First-principles data

infinite-layer BaCuO$_{2}$, oxygen-site selenium, site fraction 1/16 | HSE06 | substitution energy 2.9 eV
PtNi$_{2}$Sn$_{4}$(10$\bar{1}$1) slab [R$\bar{3}$m], t$_{film}$ = 10.7 Å | r²SCAN+rVV10 (remark: doubtful: it includes the strain energy of another functional's geometry) | surface energy 1.2 J/m2
NaZnP [P6$_{3}$/mmc], zinc-site aluminum, site fraction 1/8 | PBEsol | substitution energy 0.9 eV
BaAu$_{3}$Si(1 0 0) slab [I4mm], t$_{film}$ = 7.0 Å | r²SCAN+SOC | density of states within about 0.2 eV of the Fermi level 0.422 states/eV per atom
MgO$_{2}$ [Pa$\bar{3}$], magnesium-site lead, site fraction 1/16 | DD-RSH-CAM | theoretical widest gap near the Fermi level 6.646 eV | theoretical gap between filled and empty levels 6.646 eV [experiment: MgO2 (Pa-3): optical gap = 4.41 eV (nanostructure, UV-Vis absorption)]
Sc$_{2}$Co$_{3}$Cu$_{2}$Au$_{2}$ [Fmm2] | BEEF-vdW (remark: doubtful: it includes the strain energy of another functional's geometry) | formation energy -0.3 eV/atom
NaCaLuH$_{6}$ [P$\bar{6}$], neutral lutetium on the sodium site, 54 atoms per supercell | HSE06 | theoretical widest gap near the Fermi level 4.118 eV | theoretical gap between filled and empty levels 0.000 eV
NaFeO$_{6}$I(11$\bar{2}$0) slab [P312], t$_{film}$ = 5.0 Å | r2SCAN | surface energy 0.9 J/m2
Ti$_{3}$SiO$_{8}$ [Pm], neutral vacant titanium site (site 1 of 3), 24 atoms per supercell | optB86b-vdW | theoretical widest gap near the Fermi level 2.329 eV | theoretical gap between filled and empty levels 0.000 eV
GeSi$_{13}$ [R3] | DSH | theoretical widest gap near the Fermi level 1.095 eV | theoretical gap between filled and empty levels 1.095 eV
Cu2Al3 [P-3m1], Be substituting for Cu, 1 in 12 | r2SCAN | lattice constant a 4.089 Å | lattice constant c 5.000 Å | mean distance from the doped site to its 11 nearest neighbours 2.593 Å | change in volume per atom -0.467 %
MnAuCuAl(1 1 0) slab [F$\bar{4}$3m], t$_{film}$ = 8.6 Å | MACE-MPA-0 (machine-learned potential) | surface energy 1.1 J/m2
Li$_{2}$RaSiS$_{4}$ [I$\bar{4}$2m] | PBEsol | elastic Debye temperature 279.8 K
Cd6Hg2PS7 [Cmm2], middle pair | HSE06 (remark: doubtful) | net spin moment of the cell 2 μB
Pb$_{3}$Se$_{2}$Te [C2/m] | PET-OMAD-S (machine-learned potential) | volume 30 Å³/atom
ordered Hg$_{0.625}$Zn$_{0.375}$Te [P1], zinc-site cadmium (site 2 of 3), site fraction 1/6 | r2SCAN | substitution energy -0.1 eV
GaAl$_{2}$BN$_{4}$(1 0 0) slab [I$\bar{4}$], t$_{film}$ = 10.6 Å | HSE06 (remark: doubtful: a missing or small moment may come from starting with too little spin, or none) | theoretical smallest direct gap 0.599 eV
PdTeI$_{2}$, iodine-site sulfur (2-fold site) in a sheet, 25% S substitution | rSCAN (remark: doubtful) | work function 6.3 eV
MgLaScIn [F$\bar{4}$3m], neutral oxygen interstitial, 32 atoms per supercell | HSE06 | density of states within about 0.4 eV of the Fermi level 0.523 states/eV per atom
L12 Pt$_{3}$Sn | rSCAN | density of states within about 0.4 eV of the Fermi level 0.317 states/eV per atom
Zr2V3IrGa2 [Imm2] | HSEsol (remark: doubtful: it includes the strain energy of another functional's geometry) | energy of mixing from Zr5IrGa2 and V5IrGa2 in the I4/mmm structure 50.97 meV/atom
ordered Sn$_{0.5}$Ge$_{0.5}$S$_{0.25}$Te$_{0.75}$ [P$\bar{1}$] | r2SCAN | volume 28 Å³/atom
Ge$_{3}$Se$_{4}$(0 1 0) slab [C2/m], t$_{film}$ = 3.7 Å | r²SCAN+SOC (remark: doubtful) | density of states within about 0.2 eV of the Fermi level 0.269 states/eV per atom
V$_{2}$Se [P4/nmm], selenium-site bromine, site fraction 1/8 | TM | density of states within about 0.4 eV of the Fermi level 0.806 states/eV per atom